DFT results

We ran SCAN on CsCl-type AgY and found that its volume is 23 Å3/atom. When it is measured, the volume is 23.70 Å³/atom (diffraction).